Computed values

With GGA-PBEsol, we obtain for V6PN2 (space group P-31m) an atomic volume of 11.6 Å3/atom.

Calculations on the Hf-Ni-Cu compound Hf2NiCu (space group Amm2) (-0.8% isotropic strain within the (010) plane) with GGA-PBEsol yield an atomic volume of 16.0 Å3/atom.

With PET-MAD-S 1.6 (machine-learned potential), we obtain for lanthanum copper oxyselenide (LaCuOSe) (space group P4/nmm) an atomic volume of 18.1 Å3/atom. In experiments on it, the volume is 18.19 Å³/atom (diffraction).

With GGA-PBEsol, we obtain for CaCd2 (space group P63/mmc) an atomic volume of 24.1 Å3/atom.

Calculations on PbAl2HfO6 (space group I-42m) (at 10 GPa) with GGA-PBEsol yield an atomic volume of 9.9 Å3/atom.

With CHGNet 0.3.0 (machine-learned potential), we obtain for HgZnSSe (space group P3m1) an atomic volume of 25.0 Å3/atom.

With PET-OMat-S (machine-learned potential), we obtain for CaCl2-type vanadium dioxide (remark: doubtful: it relaxed to a cell whose proportions differ from the given one's by over 8%) an atomic volume of 10.3 Å3/atom. Experimentally, VO2 (P21/c) has a volume of 9.84 Å³/atom (diffraction).

Calculations on ordered AlP0.375As0.625 (space group Pm) ([001] axis strained uniaxially by -3.6%) with PET-OMat-S (machine-learned potential) yield an atomic volume of 22.0 Å3/atom.